DFT results

Task: estimate the PBE+D3 result for CdHgSSe (space group P3m1).
Answer: V/N 26.7 Å³ per atom

Q: What does PBE+U give for orthorhombic HfSiO4 (space group #65)?
A: The V/N is 10.4 Å³ per atom.
Measurements on HfSiO4 (I41/amd) find a volume of 10.73 Å³/atom (diffraction).

Q: What does PBEsol give for monoclinic KH2PO3Te (space group #8) (+1.2% uniaxial strain along [010]) (remark: doubtful)?
A: The directionally averaged hole effective mass (harmonic mean) is 1.544 mₑ.

Task: estimate the PET-OMat-S (machine-learned potential) result for HfTiC2 (space group R-3m) (-2.25% biaxial strain in the (0001) plane, other dimensions held).
Answer: E_strained − E_unstrained 21.85 meV/atom and average in-plane normal stress (+ tensile, − compressive) -14.53 GPa

Q: What does PBE give for trigonal PdPtSi (space group #156) (+4.5% shear strain between [1-100] and [0001])?
A: The average nearest-neighbour interatomic distance is 2.429 Å, the minimum first-shell distance around Pt is 2.402 Å and the distance from platinum to the furthest atom in its first coordination sphere is 2.498 Å.

Task: estimate the PBEsol result for HfSi5N8 (space group I-4) (+1.6% uniaxial strain along [001]).
Answer: unit-cell parameter a 6.636 Å, unit cell dimension c 6.690 Å, mass per unit volume 4.859 g/cc, average nearest-neighbour interatomic distance 1.761 Å, minimum first-shell distance around N 1.712 Å and distance from nitrogen to the furthest atom in its first coordination sphere 1.810 Å

Q: What does PBE0@PBE give for trigonal Cd3S2Se (space group #156)?
A: The theoretical electronic band gap is 2.40 eV.

Q: What does GW (G0W0 from PBE) give for tetragonal ZnHgTe2 (space group #115)?
A: The theoretical smallest direct gap is 0.679 eV.

Task: estimate the r²SCAN+rVV10 result for a nanosheet of ZrHf2S2Se4 (+0.75% uniaxial strain in its plane, at right angles to a shortest lattice vector).
Answer: directionally averaged hole effective mass (harmonic mean) 0.230 mₑ

Q: What does GW (G0W0 from LDA) give for tetragonal SnSi3 (space group #115) (+3% biaxial strain in the (001) plane)?
A: The theoretical smallest direct gap is 0.571 eV.

Task: estimate the WC result for cubic LaB6 (space group #221).
Answer: E_form -0.56 eV per atom
As measured, it has a formation enthalpy of -400 kJ/mol (cubic hexaboride).

Q: What does HSEsol give for Al2CO (space group Ima2) (remark: doubtful: it includes the strain energy of another functional's geometry)?
A: The total-energy difference E − E(ordered R3m) is -75.55 meV/atom.

Q: What does PBEsol give for monoclinic Ni2PtRuGe4 (space group #6) (+2.4% biaxial strain in the (001) plane)?
A: The distance from nickel to the furthest atom in its first coordination sphere is 2.930 Å and the strain along the (001) plane normal is -2.864 %.

Task: estimate the SevenNet-0 (machine-learned potential) result for LaLuAl2O6 (space group I-42m) (at 6 GPa).
Answer: softest optical mode frequency at q = 0 (negative if unstable) -131.6 cm^-1

Q: What does PBEsol give for orthorhombic Mo3W3B2P2 (space group #38) (-2% biaxial strain in the (001) plane)?
A: The unit-cell parameter a is 3.010 Å, the b-axis length is 9.565 Å, the unit cell dimension c is 8.592 Å, the mass per unit volume is 12.39 g/cc, the average nearest-neighbour interatomic distance is 2.285 Å and the minimum first-shell distance around W is 2.284 Å.

Q: What does WC give for trigonal Mg3Cd3S5Se (space group #156)?
A: The average electron effective mass is 0.18 mₑ.

Task: estimate the Stillinger-Weber (force field) result for orthorhombic Zn5SSe3Te (space group #44).
Answer: V/N 23.5 Å³ per atom

Q: What does r2SCAN give for orthorhombic TiHfPb2O6 (space group #25)?
A: The theoretical smallest direct gap is 2.746 eV.

Task: estimate the PBE result for monoclinic Ta2LuScO8 (space group #3) (+3% uniaxial strain along [001]).
Answer: distance from oxygen to the furthest atom in its first coordination sphere 2.284 Å and average transverse strain -0.898 %

Task: estimate the PET-OMat-S (machine-learned potential) result for triclinic Zn2Mg2S3Se (space group #1) (Cm order with 50% unlike pairs).
Answer: total energy with respect to the Cm configuration with 58% unlike-atom pairs -1.978 meV/atom

Task: estimate the PBEsol result for monoclinic LiSb2 (space group #11) (on the lattice of MgSb2) (remark: doubtful).
Answer: electronic DOS in a window of about ±0.2 eV centered on the Fermi energy 0.359 states/eV per atom

Task: estimate the PET-OMat-S (machine-learned potential) result for LiAgMgTe2 (space group C2/m).
Answer: bulk modulus B0 29 GPa

Task: estimate the r2SCAN result for ScPdSb (space group F-43m) (on the lattice of ScNiSb).
Answer: bulk modulus B0 189 GPa

Q: What does PET-OMat-S (machine-learned potential) give for CuAu-type InCuSe2 (+3% uniaxial strain along [001])?
A: The E_strained − E_unstrained is 2.525 meV/atom and the σ (uniaxial, tension positive) is 1.094 GPa.

Q: What does PBEsol give for cubic In4CdZnO8 (space group #216)?
A: The V/N is 13.2 Å³ per atom.

Q: What does PET-MAD-S 1.6 (machine-learned potential) give for rock-salt TiN (space group Fm-3m) (-0.8% uniaxial strain along [001])?
A: The E_strained − E_unstrained is 1.101 meV/atom and the σ (uniaxial, tension positive) is -4.479 GPa.

Q: What does PBE give for monoclinic H4CoO2BrCl (space group #8)?
A: The directionally averaged hole effective mass (harmonic mean) is 3.612 mₑ and the largest local magnetic moment (spin contribution) is 2.436 Bohr magnetons.

Task: estimate the PBEsol result for a nanosheet of MoV2O8 (+0.5% uniaxial strain along a shortest lattice vector) (remark: doubtful).
Answer: conduction band minimum below the vacuum level 7.17 eV

Q: What does PBE give for rhombohedral HfAl2MgO6 (space group #155)?
A: The V/N is 9.6 Å³ per atom.

Task: estimate the PBEsol result for BaPbZr2O6 (space group Pm).
Answer: average nearest-neighbor distance at the 6-coordinate Zr site 2.099 Å

Task: estimate the PBEsol result for Pb2MoWO8 (space group I-4) (-2% uniaxial strain along [110]) (remark: doubtful).
Answer: average electron effective mass 1.13 mₑ

Q: What does PBEsol give for orthorhombic Ti2NF2Cl (space group #47) (-3% uniaxial strain along [010])?
A: The V/N is 12.9 Å³ per atom.